Calculated properties

compound; space group; system; measured; functional; remark; result
PdNiSn2; Pmc21; -; -; DFT (r2SCAN); -; mean density of states in a window of roughly ±0.2 eV centred on EF 0.276 states/eV per atom
L11 PtCo; R-3m; -; PtCo (P4/mmm): volume = 13.34 Å³/atom (diffraction); DFT-PBEsol; -; cell volume per atom 13.1 Å³ per atom
CoTe; P63/mmc; -; -; DFT-PBEsol; -; "mean density of states in a window of roughly ±0.2 eV centred on EF 0.809 states/eV per atom; average Fermi velocity 3.893 10⁵ m/s"
hexagonal MgB2; -; -; Debye temperature = 750 K (AlB2 type, calorimetric, specific heat); DFT (r2SCAN); -; ΘD (elastic) 1104 K
CuPt-ordered GaAlAs2; R3m; uniaxial [0001] strain of -0.75%; -; DFT (LDA); -; calculated energy band gap 0.83 eV
diaspore-type HScO2; -; -; HScO2 (orthorhombic, Cmcm): density = 3020 kg/m³; DFT-PBE; -; "lattice parameter a 10.37 Å; lattice parameter b 3.234 Å; lattice parameter c 4.819 Å; ρ 3.206 g/cc; ⟨dNN⟩ 1.464 Å"
AlBN2; P-4m2; +2% equibiaxial strain in (110), other strain components zero; -; RPBE+D3; -; orientationally averaged effective hole mass (harmonic average) 0.699 m_0
Y2AuAgSb4; P-4m2; -; -; DFT (r2SCAN); -; calculated energy band gap 0.00 eV
In2PSb; P3m1; P3m1 ordering, 12% unlike pairs; -; DFT (r2SCAN); -; cell volume per atom 30.3 Å³ per atom
Mo2S3Se; Pmm2; (010) in-plane biaxial strain of +3.6%; -; r²SCAN+rVV10; doubtful: the gap is so narrow that the bands may be inverted; me* 0.56 m_0
ZrSnHf2Si2O12; C2; -; -; DFT (LDA); -; calculated smallest valence-to-conduction band gap at the same k-point 3.843 eV
Sn2GeSiO8; I-4; -; -; hybrid DFT (HSE06); -; calculated smallest valence-to-conduction band gap at the same k-point 3.423 eV
Ga5PAs4; R3m; +1% biaxial strain in the (0001) plane; unstrained GaP0.2As0.8 (alloy, F-43m): band gap = 1.65 eV (300 K, direct, electroreflectance); PBE+D3(BJ); -; calculated energy band gap 0.51 eV
WAs2O7; P21/c; +2.4% biaxial strain in the (010) plane, other dimensions held; -; DFT (LDA); doubtful; orientationally averaged effective hole mass (harmonic average) 2.221 m_0
Mo4S7Se; P3m1; under 2 GPa pressure; -; GFN1-xTB (tight binding); doubtful: it relaxed to a cell whose proportions differ from the given one's by over 8%; cell volume per atom 17.6 Å³ per atom
PtCu2Al2; R3m; -; -; DFT-PBE; -; mean density of states in a window of roughly ±0.2 eV centred on EF 0.394 states/eV per atom